With r2SCAN+U, we obtain for FePbF7 [Cmcm] a largest atomic magnetic moment of 4.07 μ_B, a Js of 0.00 T and a ferromagnetic stabilization energy relative to the lowest competing magnetic order of -30.8 meV per magnetic atom. With r²SCAN, we obtain for Ra2NaIO6 [R-3m] a first-stage gravimetric O2 release capacity of 9.2 %. Calculations on Tl2HfCl6 [Fm-3m] with r²SCAN yield a calculated band-gap energy of 4.4 eV. Calculations on MoTaSe4 [P-6m2] with r2SCAN+rVV10 yield a largest atomic magnetic moment of 0.35 μ_B, a Js of 0.07 T, a magnitude of the spin polarization at the Fermi level of 31 % and a ferromagnetic stabilization energy relative to the lowest competing magnetic order of 0.0 meV per magnetic atom. Calculations on W2IrB6 [Cmcm] with PBE yield a theoretical density of 12.20 g/cm³, an energy of cohesion of 7.18 eV atom⁻¹ and a D(EF) of 0.18 per eV per atom. Measurements on CrO(OH) (bracewellite, Pnma) find a density of 4.47 g/cm³ (single crystal). With r2SCAN+rVV10, we obtain for β-chromium oxyhydroxide [Pmn21] a theoretical density of 4.57 g/cm³, an E_hull (compound itself excluded from the hull) of -27 meV per atom and an energy of cohesion of 4.93 eV atom⁻¹. With r2SCAN+U, we obtain for V3O4 [P-1] a theoretical density of 4.92 g/cm³, an E_hull (compound itself excluded from the hull) of 22 meV per atom and a D(EF) of 0.05 per eV per atom. Calculations on WHgBa2O6 [Fm-3m] with r²SCAN yield a total magnetic moment per atom of 0.0 μB per atom. Calculations on Cu2KF7 [Immm] with r²SCAN yield a calculated band-gap energy of 1.6 eV. Calculations on CuCr2S4 (copper thiochromite) [C2/m] with PBE yield a formation energy of -0.6 eV atom⁻¹. When LiCoPO4 (Pnma) is measured, the optical gap is 4.6 eV (powder, main absorption edge in diffuse reflectance). With r2SCANh, we obtain for LiCoPO4 (lithium cobalt phosphate) [Cmcm] a calculated band-gap energy of 3.4 eV. With r²SCAN, we obtain for Cu2Ba3S2F4 [Fmmm] a formation energy of -2.8 eV atom⁻¹. Calculations on Zn2Co3Y [P6/mmm] with r²SCAN yield a largest atomic magnetic moment of 1.68 μ_B, a Js of 0.54 T, a magnitude of the spin polarization at the Fermi level of 3 % and a ferromagnetic stabilization energy relative to the lowest competing magnetic order of 38 meV per magnetic atom. With HSE06, we obtain for Cu2CsI3 [F-43m] a calculated direct gap Eg^dir of 2.27 eV. Calculations on PaLi3Se4 [P2/c] with DD-r2SCANH with spin-orbit coupling yield a bandgap difference (lowest direct − fundamental, DD-r2SCANH) of 0.02 eV. Calculations on TiAg2NaS4 [P-42m] with r²SCAN yield a theoretical density of 3.51 g/cm³, an energy of cohesion of 3.71 eV atom⁻¹ and a D(EF) of 0.79 per eV per atom.